{"compound": "fcc Sr", "experimental value": "volume = 56.32 Å³/atom (diffraction)", "method": "DFT-PBE", "volume [A^3/atom]": 56.7}
{"compound": "rock-salt TiC", "space_group": "#225", "system": "under biaxial strain of +1.6% in the (001) plane", "experimental value": "unstrained TiC (Fm-3m): resistivity = 70 μΩ cm (ceramic, 293 K); unstrained TiC (cubic, Fm-3m): resistivity = 52.5 μΩ cm", "method": "DFT (r2SCAN)", "ρph(300 K) in the ab plane [micro-ohm cm]": 13.91, "phonon contribution to the c-axis resistivity at room temperature [micro-ohm cm]": 12.46, "e-ph coupling constant": 0.220, "conduction-electron mean free path at room temperature [nm]": 20.37}
{"compound": "TiP-type ZrAs", "space_group": "P63/mmc", "system": "+2% biaxial strain in the (0001) plane", "method": "PET-MAD-S 1.6 (machine-learned potential)", "ΔE vs. the undeformed cell [meV/atom]": 6.745, "average in-plane stress (σxx + σyy)/2 (tensile > 0) [GPa]": 2.696}
{"compound": "B2 AuZn", "space_group": "Pm-3m", "system": "+1% uniaxial strain along [111]", "method": "MACE-MPA-0 (machine-learned potential)", "frequency of the lowest Γ-point optical mode (negative values denote imaginary frequencies) [cm^-1]": 116.4}
{"compound": "epsilon-TiH2", "space_group": "I4/mmm", "method": "PET-OMAD-S (machine-learned potential)", "remark": "without LO-TO splitting", "highest optical phonon frequency at Γ [cm^-1]": 1335}
{"compound": "B2 AuMg", "system": "-2.4% axial strain along [001] at fixed cross-section", "method": "PET-OMat-S (machine-learned potential)", "ΔE vs. the undeformed cell [meV/atom]": 3.575, "uniaxial stress σ (positive in tension) [GPa]": -2.716}
{"compound": "AlCuPt", "space_group": "#44", "system": "same cell size and shape as NiCuAl", "method": "DFT (LDA)", "calculated Eg [eV]": 0.00}
{"compound": "ZnSiN2", "space_group": "#166", "system": "uniaxial strain ∥ [1-100]: -3%", "method": "DFT-PBEsol", "volume [A^3/atom]": 8.4}
{"compound": "CaIr2", "space_group": "Fd-3m", "system": "on the lattice of SrIr2", "method": "DFT-PBEsol", "N(E) within ~0.2 eV of EF [states/eV per atom]": 1.043}
{"compound": "hcp Y", "space_group": "P63/mmc", "system": "+0.5% biaxial strain in the (0001) plane", "method": "MEAM (force field)", "frequency of the lowest Γ-point optical mode (negative values denote imaginary frequencies) [cm^-1]": 98.32}
{"compound": "dolomite (MgCaC2O6)", "system": "-3% biaxial (0001) strain at constant perpendicular cell length", "method": "DFT-PBEsol", "average nearest-neighbour interatomic distance [Å]": 1.462, "distance from magnesium to the closest atom in its first coordination shell [Å]": 2.027, "distance from Mg to its farthest first-shell neighbor [Å]": 2.027}
{"compound": "chalcopyrite Ga0.5Al0.5As", "method": "DFT (r2SCAN)", "bulk modulus B [GPa]": 75}